## Ag3AlS4 (#38)
PBEsol+D3 results
density of electronic states g(E) within roughly 0.4 eV on either side of the Fermi level: 0.551 states/eV per atom

## orthorhombic Cu2GeMnSe4
DFT (LDA) results
density of electronic states g(E) within roughly 0.4 eV on either side of the Fermi level: 0.158 states/eV per atom
spin polarization near EF: -18.66 %
largest on-site spin moment: 4.321 Bohr magnetons

## CoCu4Pt5 (#123)
PET-OMat-S (machine-learned potential) results
GH: 67.79 GPa
modulus of elasticity (Hill average): 181.4 GPa
elastic tensor component C11: 309.2 GPa
elastic tensor component C12: 112.0 GPa
elastic tensor component C13: 155.5 GPa
elastic tensor component C33: 220.6 GPa

## C5FeO5 (#15), at 3 GPa
HSE06+D3 results
remark: doubtful
hole conductivity effective mass (directional harmonic mean): 5.067 m_e

## CrPd6In (P4/mmm), +0.5% uniaxial strain along [100]
DFT-PBEsol results
density of electronic states g(E) within roughly 0.4 eV on either side of the Fermi level: 0.912 states/eV per atom
largest on-site spin moment: 2.767 Bohr magnetons
E_strain: 0.109 meV per atom
axial stress under uniaxial loading (tensile positive): 0.472 GPa

## Bi2Nb3VZr3 (#189)
PET-OMat-S (machine-learned potential) results
remark: without LO-TO splitting
highest-frequency Γ mode without LO–TO splitting: 262 cm^-1

## ordered NbReS2.5Te1.5 (#156)
BEEF-vdW results
density of electronic states g(E) within roughly 0.4 eV on either side of the Fermi level: 0.794 states/eV per atom

## Ti3GaC (Pm-3m)
r2SCAN-L results
E_form: -0.67 eV atom⁻¹

## GeS2 (I-42d), +2% biaxial strain in the (100) plane
DFT (LDA) results
mean atomic volume: 22.3 Å^3/atom
measured: unstrained GeS2 (I-42d): volume = 22.88 Å³/atom (diffraction)

## Ni5Pd (#189), on the lattice of MnNi5
DFT-r2SCAN results
magnetization M: 0.66 μB/atom

## Ag2CuPO4 (P1), -0.8% uniaxial strain along [001]
DFT-HSE06 results
lattice constant a: 4.935 Å
b lattice parameter: 4.932 Å
cell length c: 5.430 Å
D_calc: 5.881 g/cm^3
mean nearest-neighbour (NN) spacing: 1.785 Å
minimum distance from Ag to its nearest neighbors: 2.326 Å

## S9Sb2Si3 (#176), +2% biaxial strain in the (0001) plane
r2SCAN+D3(BJ) results
lattice constant a: 8.578 Å
cell length c: 11.47 Å
D_calc: 2.800 g/cm^3
mean nearest-neighbour (NN) spacing: 2.171 Å
minimum distance from Sb to its nearest neighbors: 2.485 Å
maximum distance from Sb to its first-shell neighbors: 2.485 Å

## Co10Mn8NiPd (#139), +2.4% biaxial strain in the (001) plane, other dimensions held
PET-OMat-S (machine-learned potential) results
E_strain: 14.98 meV per atom
mean in-plane stress σ∥ (positive = tensile): 8.210 GPa

## Li2SnTe3 (#44)
DFT (LDA) results
me*: 0.23 m_e

## C2H10N2Te5 (P21212)
rVV10 results
E_form: 0.07 eV atom⁻¹

## brownmillerite Fe2O5Sr2 (#57), +1.6% uniaxial strain along [010]
DFT-r2SCAN results
magnetization M: 1.08 μB/atom

## LiO6ScTi2 (#146)
r2SCAN+rVV10 results
calculated band gap Eg: 3.72 eV

## MoReS4, 2D form
DFT-r2SCAN results
WF: 4.53 eV

## Ba2Ir3Pt (C2/c)
PET-OMat-S (machine-learned potential) results
mean atomic volume: 21.2 Å^3/atom

## MnFe2Si (Fm-3m), +3% biaxial strain in the (001) plane
MS-B86bl results
remark: doubtful: the reference from which the result counts may be unsound
E_strain: 0.531 meV per atom

## Fe2Pt7 (P-31m), +1.5% uniaxial strain along [0001]
MEAM (force field) results
E_strain: 2.363 meV per atom
axial stress under uniaxial loading (tensile positive): 3.480 GPa

## Ti3Co4Pt (R-3m)
AM05 results
density of electronic states g(E) within roughly 0.2 eV on either side of the Fermi level: 0.718 states/eV per atom

## Co2NiW (#123), +2.4% uniaxial strain along [001]
r2SCAN+rVV10 results
average Fermi velocity: 2.487 10⁵ m/s

## HgIn4P4S (#160)
DFT (LDA) results
remark: doubtful: it includes the strain energy of another functional's geometry
E_form: -0.23 eV atom⁻¹